Q: What does PBEsol give for BaSrTi2O6 (I4mm) (+1.5% uniaxial strain along [100])?
A: The lattice constant c is 7.881 Å, the density is 5.615 g/cm³, the mean distance to the nearest neighbour is 2.093 Å, the shortest distance from O to its first shell of neighbours is 1.880 Å, the longest distance from O to its first shell of neighbours is 2.061 Å and the mean transverse strain is -0.436 %.

Task: estimate the PET-OMat-S (machine-learned potential) result for a free-standing 2D crystal of TiCdCl6 (isotropic in-plane strain of +1.6%) (remark: without LO-TO splitting).
Answer: highest zone-center phonon 343 cm⁻¹

Task: estimate the PBEsol result for Ni2AsSb (P-6m2) (under uniaxial strain of -1.5% in the [11-20] direction).
Answer: volume 15.3 Å³ per atom

Q: What does r2SCAN give for TiFeLa2S6 (Fm-3m)?
A: The calculated smallest direct gap is 0.579 eV.

Task: estimate the AM05 result for B2NSb (R3m).
Answer: density of states within about 0.2 eV of the Fermi level 0.200 states/eV per atom and mean Fermi velocity 4.203 10⁵ m/s

Task: estimate the PBE result for In6PAs3Sb2 (P3m1) (-3.6% (0001) biaxial strain).
Answer: strain normal to the (0001) plane 2.121 %

Q: What does PET-OMat-S (machine-learned potential) give for HfTiSr2O6 (P4/mmm) (at 6 GPa)?
A: The volume is 12.8 Å³ per atom.

Q: What does PBEsol give for Zr2Hf2C3N (R3m)?
A: The density of states within about 0.2 eV of the Fermi level is 0.161 states/eV per atom.

Q: What does PBE give for MnCo2Ni (P4mm)?
A: The density of states within about 0.2 eV of the Fermi level is 1.420 states/eV per atom, the mean Fermi velocity is 2.064 10⁵ m/s, the spin polarisation near the Fermi level is 6.58 %, the largest spin moment on one atom is 1.719 μB, the Drude plasma energy (mean over directions) is 4.448 eV and the Drude plasma energy (in the basal plane) is 4.785 eV.

Q: What does PW91 give for PbSnSi6 (R3m) (remark: without LO-TO splitting)?
A: The highest zone-center phonon is 429 cm⁻¹.

In the lab, unstrained TiPbO3 (P4mm) shows a Young's modulus of 81 GPa (298 K). In the lab, unstrained TiPbO3 (cubic paraelectric, Pm-3m) shows a C11 of 234 GPa (783 K) and a C44 of 62 GPa (783 K).
Task: estimate the PBE result for TiPbO3 (Pm-3m) (lattice fixed to that of PbHfO3).
Answer: shear modulus (Hill average) 54.75 GPa, Young's modulus (Hill average) 135.8 GPa, elastic constant C11 130.4 GPa, elastic constant C12 65.49 GPa and elastic constant C44 77.68 GPa

Q: What does PBE+U give for Ni3NbLi4O8 (R-3m)?
A: The formation energy is -2.01 eV per atom.

When ScN (Fm-3m) is measured, the static permittivity is 29.5 (film, spectroscopic ellipsometry).
Task: estimate the PBE result for ScN (P6_3mc) (lattice fixed to that of GaN).
Answer: static dielectric constant 11.2

Task: estimate the SevenNet-0+D3(BJ) (machine-learned potential) result for Al2AsP (R3m) (+0.5% (11-20) biaxial strain).
Answer: volume 21.5 Å³ per atom

As measured, unstrained Ag (P63/mmc) has a volume of 17.81 Å³/atom (diffraction).
Q: What does PET-OMAD-S (machine-learned potential) give for hcp Ag (P6_3/mmc) (under uniaxial strain of +0.5% in the [0001] direction)?
A: The volume is 16.7 Å³ per atom.

Task: estimate the PBEsol result for In2NP (P-4m2).
Answer: shear modulus (Hill average) 35.66 GPa, Young's modulus (Hill average) 94.65 GPa, elastic constant C11 153.3 GPa, elastic constant C12 48.79 GPa, elastic constant C13 75.06 GPa and elastic constant C33 117.9 GPa

Q: What does PBE+D3(BJ) give for Ta2SiS2 (R-3m)?
A: The volume is 18.2 Å³ per atom.

Q: What does LAK give for HfWTi2O8 (Pm)?
A: The calculated band gap is 0.00 eV.

Q: What does PBE give for GaInPAs (Pmn2_1) (+1% (001) biaxial strain)?
A: The longest distance from As to its first shell of neighbours is 2.680 Å and the strain normal to the (001) plane is -0.953 %.

Task: estimate the PET-MAD-S 1.6 (machine-learned potential) result for LaAlPb (I41md) (remark: without LO-TO splitting).
Answer: highest zone-center phonon 303 cm⁻¹

Task: estimate the LDA result for GeBi2Sb2Se7 (P3m1) (+0.5% (0001) biaxial strain).
Answer: energy relative to the unstrained cell 0.383 meV/atom and mean in-plane stress, positive in tension 0.491 GPa

In experiments on unstrained CsCl (Pm-3m), the band gap is 8.3 eV.
Q: What does GW (G₀W₀@PBE) give for CsCl (Fm-3m) (lattice fixed to that of RbCl)?
A: The calculated smallest direct gap is 7.677 eV.

Q: What does PBE give for PdPtNb6 (P4/mmm)?
A: The volume is 17.3 Å³ per atom.

Q: What does PBEsol give for Ti2N (P-3m1)?
A: The calculated band gap is 0.00 eV.

Q: What does GFN1-xTB (tight binding) give for CuAu-ordered InGaP2?
A: The lowest optical phonon at the zone centre (negative if imaginary) is 69.15 cm⁻¹.

Task: estimate the PBE result for WSnO5 (I4mm).
Answer: volume 19.1 Å³ per atom

Q: What does PET-OMAD-S+D3(BJ) (machine-learned potential) give for TiSrO3 (P4/mbm) (+1.6% (110) biaxial strain)?
A: The energy relative to the unstrained cell is 6.960 meV/atom and the mean in-plane stress, positive in tension is 5.831 GPa.

Q: What does PBE give for Ru3Co5 (P-6m2)?
A: The density is 10.15 g/cm³, the mean distance to the nearest neighbour is 2.525 Å, the lattice constant a is 2.621 Å, the lattice constant c is 16.44 Å and the mean distance from the Ru site to its 12 nearest neighbours is 2.629 Å.

Task: estimate the LDA result for Ta2HfVGe2 (Amm2) (at 6 GPa).
Answer: volume 15.7 Å³ per atom

Task: estimate the PBE result for In2LuGe (P4/mmm).
Answer: density of states within about 0.2 eV of the Fermi level 0.404 states/eV per atom and mean Fermi velocity 7.499 10⁵ m/s

Q: What does PET-OMat-S (machine-learned potential) give for ZnMg3O4 (C2/m) (+0.5% (001) biaxial strain)?
A: The lowest optical phonon at the zone centre (negative if imaginary) is 139.0 cm⁻¹.

Q: What does GW (G₀W₀@PBE) give for antifluorite Li2Se (+1.5% (110) biaxial strain)?
A: The calculated band gap is 4.48 eV.